Calculated properties

We ran DFT (r2SCAN) on trigonal Ga3NAs2 in P3m1 (at 3 gigapascals) and found that its density of states within about 0.2 eV of the Fermi energy is 0.077 states/eV per atom.
When tetragonal CdMn2Ge in I4mm is calculated with PET-OMat-S (machine-learned potential), the lowest optical-branch frequency at the BZ center (negative for an imaginary mode) is 60.76 cm⁻¹.
We ran hybrid DFT (HSE06) on scheelite ZrGeO4 (-0.8% (100) biaxial strain) and found that its theoretical direct band gap is 5.985 eV, its energy relative to the unstrained structure is 1.656 meV per atom and its mean in-plane stress (negative in compression) is -3.229 GPa.
We ran PET-MAD-S 1.6 (machine-learned potential) on tetragonal ordered In0.5Al0.5Ag3 in P4/mmm and found that its lowest optical-branch frequency at the BZ center (negative for an imaginary mode) is 62.65 cm⁻¹.
When Ta4Rh4Ga2BiSb in I-4 is calculated with DFT-PBEsol (remark: doubtful), the static dielectric constant ε_0 is 29.
When NaFeO3 in R-3 is calculated with hybrid DFT (HSE06), the theoretical direct band gap is 2.856 eV and the largest local spin magnetic moment μ_spin is 2.720 Bohr magnetons.
When orthorhombic ScSbGa2O6 in Pcc2 is calculated with HSEsol+SOC, the ω_max(Γ) of the simulation cell is 762.3 cm⁻¹.
We ran DFT (r2SCAN) on rhombohedral Be2KBO3F2 in R32 (-0.75% (10-10) biaxial strain) and found that its static dielectric constant ε_0 is 5.
When ScZrTi2P2 in I4mm is calculated with DFT (LDA), the cell volume per atom is 16 Å³/atom.
When rhombohedral HfSrF6 in R-3m (cell parameters taken from SrTiF6) is calculated with r²SCAN0, the theoretical energy gap is 10.5 eV.
We ran r²SCAN+D3(BJ)-ATM on La3P2 in C2/m and found that its density of states within about 0.4 eV of the Fermi energy is 0.753 states/eV per atom.
When hexagonal diamond Si in P63/mmc (-0.75% (0001) biaxial strain) is calculated with rMS-RPBEl, the theoretical direct band gap is 1.575 eV. Experimentally, unstrained Si (Fd-3m) has a smallest direct gap of 3.29 eV (single crystal, 300 K, low-field Schottky-barrier electroreflectance).
We ran DFT (r2SCAN) on Ti3CN2 in P-3m1 and found that its density of states within about 0.2 eV of the Fermi energy is 0.374 states/eV per atom, its free-carrier plasma energy averaged over all directions is 6.561 eV, its basal-plane Drude plasma energy ħω_p is 6.571 eV, its c-axis Drude plasma frequency is 6.541 eV, its (ρλ)_avg over directions is 7.788 10⁻¹⁶ Ω m² and its basal-plane ρλ is 7.780 10⁻¹⁶ Ω m².
When rhombohedral SnRbSb in R3m is calculated with hybrid DFT (HSE06), the lowest optical-branch frequency at the BZ center (negative for an imaginary mode) is 56.39 cm⁻¹.
When monoclinic GaInAg2GeO6 in C2 is calculated with DFT-PBEsol, the heat of formation is -1.3 eV atom⁻¹.
When monoclinic Pt10RhIr in C2/m (+3% (001) biaxial strain) is calculated with DFT (r2SCAN) (remark: without LO-TO splitting), the highest-frequency Γ mode without LO–TO splitting is 191 cm⁻¹.
When LiYSe2 in R3m is calculated with hybrid DFT (HSE06), the theoretical energy gap is 2.5 eV.
We ran DFT (r2SCAN) on KCaSb in P4/nmm and found that its heat of formation is -1.0 eV atom⁻¹.
When tetragonal ordered Sn0.75Ge0.25O2 in P-4m2 (at 2.5 gigapascals) is calculated with hybrid DFT (HSE06) (remark: without LO-TO splitting), the highest-frequency Γ mode without LO–TO splitting is 814 cm⁻¹.
We ran vdW-DF-cx on ZrSnO4 in Cmmm and found that its heat of formation is -2.6 eV atom⁻¹.
We ran DFT-PBEsol on tetragonal In2AgAsS2 in I-4m2 (at 1 gigapascals) and found that its theoretical energy gap is 0.0 eV.
When cubic GaRhFeZr in F-43m (at 12 gigapascals) is calculated with hybrid DFT (HSE06), the cell volume per atom is 14 Å³/atom.
When tetragonal InAuRa2O4 in P4/mmm (-0.75% (110) biaxial strain) is calculated with DFT-PBEsol, the cell volume per atom is 19 Å³/atom.
We ran hybrid DFT (HSE06) on trigonal GeSc4STe6 in P-3m1 and found that its theoretical direct band gap is 1.285 eV and its hole effective mass (harmonic mean over directions) is 0.375 m_0.
When La2Rh2AlSi in P4mm is calculated with DFT (r2SCAN) (remark: without LO-TO splitting), the highest-frequency Γ mode without LO–TO splitting is 323 cm⁻¹.
When orthorhombic ordered Sr0.5Ca0.5AuP in Imm2 is calculated with hybrid DFT (HSE06), the mixing energy relative to SrAuP and CaAuP in the P63/mmc structure is 8.868 meV per atom.
We ran PET-MAD-S 1.6 (machine-learned potential) on ZrAl3-type Pd3In in I4/mmm and found that its lowest optical-branch frequency at the BZ center (negative for an imaginary mode) is 93.54 cm⁻¹.
When rhombohedral TlO3Cl in R3m is calculated with DFT-PBEsol, the static dielectric constant ε_0 is 17.
When rhombohedral PdMgBa2 in R3m is calculated with DFT-PBEsol, the density of states within about 0.2 eV of the Fermi energy is 0.695 states/eV per atom, the average Fermi velocity is 3.315 10⁵ m/s, the Hill shear modulus is 4.98 GPa, the VRH-averaged elastic modulus E is 13.59 GPa, the C11 is 31.64 GPa and the C12 is 23.95 GPa.
We ran HISS on monoclinic GaInY2Se in Cm and found that its cell volume per atom is 24 Å³/atom.
We ran DFT (r2SCAN) on NbAl in Cmcm and found that its calculated density is 5.906 g/cm3, its avg. NN distance r_NN is 2.580 angstrom, its cell length a is 3.441 angstrom, its cell length b is 10.12 angstrom, its c is 3.870 angstrom and its average distance from the Al site to its 2 nearest neighbors is 2.483 angstrom.
When triclinic SnCuF6 in P-1 is calculated with N12-SX, the largest local spin magnetic moment μ_spin is 0.864 Bohr magnetons.